Computed values

At the HSE06 level, Sr2AuAsO6 (space group C2/m, no. 12) shows a volume of 13.2 Å³ per atom.
Experiment gives MgVO3 (Cmmm) a volume of 13.88 Å³/atom (diffraction). At the r2SCAN level, MgVO3 (space group Cmcm, no. 63) shows a volume of 13.9 Å³ per atom.
At the HSE06 level, Co2Pd2Ni3 (space group Cm) (remark: doubtful: the cell isn't fully relaxed) shows a volume of 13.0 Å³ per atom.
According to r2SCAN, Sc2In3Ga2N7 (space group I4mm) (at 2 GPa) has a volume of 11.4 Å³ per atom.
According to SCAN+rVV10, MgHg2S3 (space group P-3m1) has a volume of 19.8 Å³ per atom.
According to BEEF-vdW, Ga7As6Sb (space group R3m, no. 160) (under biaxial strain of +3% in the (0001) plane) has a volume of 26.3 Å³ per atom.
According to HSE06, ScRhGeAl4 (space group P4/mmm, no. 123) has a volume of 16.8 Å³ per atom.
According to MACE-MPA-0 (machine-learned potential), La2CuN3 (space group Immm, no. 71) (under biaxial strain of +2.4% in the (100) plane) has a volume of 15.6 Å³ per atom.